r2SCAN run on orthorhombic zirconia in #29 finished: lattice constant a = 5.288 Å, lattice constant b = 5.076 Å, lattice constant c = 5.100 Å, density = 5.979 g/cm³, mean distance to the nearest neighbour = 2.070 Å, shortest distance from O to its first shell of neighbours = 2.041 Å; vs expt.: a = 5.26, b = 5.068, c = 5.077 Å (diffraction, on the paper's own axes); ZrO2 (baddeleyite, P21/c): density = 5.82 g/cm³ (measured specific gravity, natural mineral)
LDA run on monoclinic AuInSn in #8 finished: lattice constant a = 15.41 Å, lattice constant b = 4.590 Å, lattice constant c = 6.540 Å, density = 10.19 g/cm³, mean distance to the nearest neighbour = 2.818 Å, β of the conventional cell = 114.5 °
PBE run on monoclinic Cd5SSe5Zn in #6 finished: lattice constant a = 7.448 Å, lattice constant b = 4.281 Å, lattice constant c = 10.55 Å, density = 5.203 g/cm³, mean distance to the nearest neighbour = 2.594 Å, β of the conventional cell = 90.02 °
PBE run on orthorhombic AgMgP in #62, biaxial ε∥ = -1.5%, (001) plane finished: lattice constant a = 6.744 Å, lattice constant b = 3.935 Å, lattice constant c = 7.901 Å, density = 5.169 g/cm³, mean distance to the nearest neighbour = 2.583 Å, shortest distance from P to its first shell of neighbours = 2.530 Å
PBE run on Pb3Ti2SnO9 in Pm, +0.8% uniaxial strain along [010] finished: lattice constant a = 6.219 Å, lattice constant b = 3.894 Å, lattice constant c = 9.114 Å, density = 7.420 g/cm³, mean distance to the nearest neighbour = 2.026 Å, shortest distance from Pb to its first shell of neighbours = 2.454 Å
PBE run on trigonal ordered Si0.5Ge0.5 in #156, pressure: 2 GPa finished: lattice constant a = 3.929 Å, lattice constant c = 12.89 Å, density = 3.884 g/cm³, mean distance to the nearest neighbour = 2.388 Å, shortest distance from Ge to its first shell of neighbours = 2.406 Å, longest distance from Ge to its first shell of neighbours = 2.479 Å
PBEsol run on monoclinic AsNbPTa in #8, -1.5% uniaxial deformation along [010] finished: lattice constant a = 11.98 Å, lattice constant b = 3.313 Å, lattice constant c = 10.22 Å, density = 9.720 g/cm³, mean distance to the nearest neighbour = 2.530 Å, shortest distance from Ta to its first shell of neighbours = 2.504 Å
PBEsol run on HgZnSe2 in R3m, +1% biaxial strain in the (0001) plane finished: lattice constant a = 4.191 Å, lattice constant c = 20.38 Å, density = 6.815 g/cm³, mean distance to the nearest neighbour = 2.503 Å, shortest distance from Zn to its first shell of neighbours = 2.432 Å, longest distance from Zn to its first shell of neighbours = 2.515 Å
PBEsol run on orthorhombic Ge2O8SiSn in #47 finished: lattice constant a = 2.921 Å, lattice constant b = 6.337 Å, lattice constant c = 6.342 Å, density = 5.940 g/cm³, mean distance to the nearest neighbour = 1.870 Å
PBE+D3(BJ) run on W4Se7S in Cm, -3% biaxial strain in the (001) plane finished: lattice constant a = 25.29 Å, lattice constant b = 3.167 Å, lattice constant c = 5.694 Å, density = 9.831 g/cm³, mean distance to the nearest neighbour = 2.487 Å, shortest distance from S to its first shell of neighbours = 2.399 Å
PBEsol run on orthorhombic O4TaV in #36 finished: lattice constant a = 3.518 Å, lattice constant b = 16.01 Å, lattice constant c = 4.887 Å, density = 7.139 g/cm³, mean distance to the nearest neighbour = 1.928 Å
PBEsol run on orthorhombic ordered Sn0.1Ge0.9 in #44 finished: lattice constant a = 4.071 Å, lattice constant b = 20.37 Å, lattice constant c = 5.762 Å, density = 5.369 g/cm³, mean distance to the nearest neighbour = 2.471 Å, shortest distance from Ge to its first shell of neighbours = 2.455 Å
PBE run on hexagonal Er2Ni3Ru in #194 finished: lattice constant a = 5.037 Å, lattice constant c = 8.566 Å
PBE run on cubic Ca3Co4Li8 in #225 finished: lattice constant a = 13.01 Å
PBE run on tetragonal rutile tin dioxide, biaxial ε∥ = -2%, (001) plane finished: lattice constant a = 4.736 Å, lattice constant c = 3.290 Å, density = 6.783 g/cm³, mean distance to the nearest neighbour = 2.054 Å, shortest distance from Sn to its first shell of neighbours = 2.054 Å, longest distance from Sn to its first shell of neighbours = 2.093 Å; vs expt.: unstrained SnO2 (cassiterite, P42/mnm): density = 6.99 g/cm³ (pure material); unstrained SnO2 (tetragonal, P42/mnm): a = 4.737, c = 3.185 Å
PBE+D3(BJ) run on rhombohedral MoSTe in #160, pressure: 4 GPa finished: lattice constant a = 3.284 Å, lattice constant c = 18.30 Å, density = 7.448 g/cm³, mean distance to the nearest neighbour = 2.499 Å, shortest distance from S to its first shell of neighbours = 2.398 Å, longest distance from S to its first shell of neighbours = 2.398 Å
PBE run on orthorhombic ordered Sc0.625In0.375N in #25, +1.6% uniaxial deformation along [010] finished: lattice constant a = 3.247 Å, lattice constant b = 9.342 Å, lattice constant c = 6.432 Å, density = 5.799 g/cm³, mean distance to the nearest neighbour = 2.259 Å, shortest distance from N to its first shell of neighbours = 2.211 Å
r2SCAN run on monoclinic ordered Ge0.25Si0.75O2 in #12 finished: lattice constant a = 8.468 Å, lattice constant b = 5.444 Å, lattice constant c = 4.245 Å, density = 4.835 g/cm³, mean distance to the nearest neighbour = 1.772 Å, β of the conventional cell = 90.44 °
PBE run on trigonal AuSb2Sn2 in #164, pressure: 2 GPa finished: lattice constant a = 3.342 Å, density = 8.992 g/cm³, mean distance to the nearest neighbour = 3.141 Å, mean distance from the Sn site to its first shell of neighbours = 3.248 Å
PBEsol run on tetragonal BaHfO6SnSr in #131, biaxial ε∥ = -4.5%, (001) plane finished: lattice constant a = 5.542 Å, lattice constant c = 8.482 Å, density = 7.879 g/cm³, mean distance to the nearest neighbour = 2.152 Å, shortest distance from Hf to its first shell of neighbours = 1.965 Å, longest distance from Hf to its first shell of neighbours = 2.121 Å
PBEsol run on diamond (carbon) finished: lattice constant a = 3.555 Å, density = 3.551 g/cm³, mean distance to the nearest neighbour = 1.539 Å; vs expt.: a = 3.57 Å (cubic, 298 K), density = 3.52 g/cm³ (diamond, CVD)
PBE+U run on Eu2Cu9Mn3P7 in Pm finished: lattice constant a = 9.573 Å, lattice constant b = 3.849 Å, lattice constant c = 9.579 Å, β of the conventional cell = 120.0 °
PBE+D3(BJ) run on monoclinic ordered Bi2S1.5Te1.5 in #10 finished: lattice constant a = 7.132 Å, lattice constant b = 4.190 Å, lattice constant c = 10.07 Å, density = 7.367 g/cm³, mean distance to the nearest neighbour = 2.859 Å, β of the conventional cell = 100.1 °
PBEsol run on copper finished: lattice constant a = 3.577 Å, density = 9.224 g/cm³, mean distance to the nearest neighbour = 2.529 Å; vs expt.: a = 3.61 Å (cubic), density = 8.9 g/cm³ (fcc)
PBE run on orthorhombic NbO8Ti2V in #47, biaxial ε∥ = -0.5%, (001) plane finished: lattice constant a = 2.962 Å, lattice constant b = 6.573 Å, lattice constant c = 6.661 Å, density = 4.706 g/cm³, mean distance to the nearest neighbour = 1.974 Å, shortest distance from Nb to its first shell of neighbours = 1.998 Å
PBE run on cementite (iron carbide) finished: lattice constant a = 5.054 Å, lattice constant b = 6.742 Å, lattice constant c = 4.502 Å, density = 7.775 g/cm³, mean distance to the nearest neighbour = 1.986 Å, shortest distance from C to its first shell of neighbours = 1.970 Å; vs expt.: a = 5.084, b = 6.757, c = 4.518 Å (320 K, diffraction, on the paper's own axes), density = 7.73 g/cm³ (orthorhombic)
PBE run on tetragonal Bi2BrNdO4 in #123 finished: lattice constant a = 3.968 Å, lattice constant c = 9.407 Å, density = 7.915 g/cm³, mean distance to the nearest neighbour = 2.450 Å; vs expt.: a = 3.928, c = 9.219 Å (diffraction)
PBEsol run on monoclinic lithium niobate in #12, biaxial ε∥ = -0.5%, (001) plane finished: lattice constant a = 4.996 Å, lattice constant b = 9.568 Å, lattice constant c = 5.036 Å, density = 4.176 g/cm³, mean distance to the nearest neighbour = 1.970 Å, shortest distance from O to its first shell of neighbours = 1.943 Å; vs expt.: unstrained LiNbO3 (trigonal 3m, R3c): density = 4.64 g/cm³ (single crystal)
PBEsol run on Zn3SeTe2 in I-4m2, Imm2 order finished: lattice constant a = 4.190 Å, lattice constant c = 17.68 Å, density = 5.674 g/cm³, mean distance to the nearest neighbour = 2.543 Å
PBEsol run on orthorhombic AlAsB2P2 in #44, -3% uniaxial deformation along [010] finished: lattice constant a = 3.418 Å, lattice constant b = 3.334 Å, lattice constant c = 15.37 Å, density = 3.516 g/cm³, mean distance to the nearest neighbour = 2.066 Å, shortest distance from P to its first shell of neighbours = 2.002 Å
PBE run on monoclinic Ga3Pt4Zn3 in #10, biaxial ε∥ = +1.6%, (001) plane finished: lattice constant a = 5.379 Å, lattice constant b = 4.325 Å, lattice constant c = 7.277 Å, density = 11.63 g/cm³, mean distance to the nearest neighbour = 2.553 Å, shortest distance from Pt to its first shell of neighbours = 2.519 Å
PBEsol run on rhombohedral AuPt in #166, biaxial ε∥ = +1.6%, (0001) plane finished: lattice constant a = 2.862 Å, lattice constant c = 13.80 Å, density = 19.95 g/cm³, mean distance to the nearest neighbour = 2.832 Å, shortest distance from Au to its first shell of neighbours = 2.832 Å, longest distance from Au to its first shell of neighbours = 2.862 Å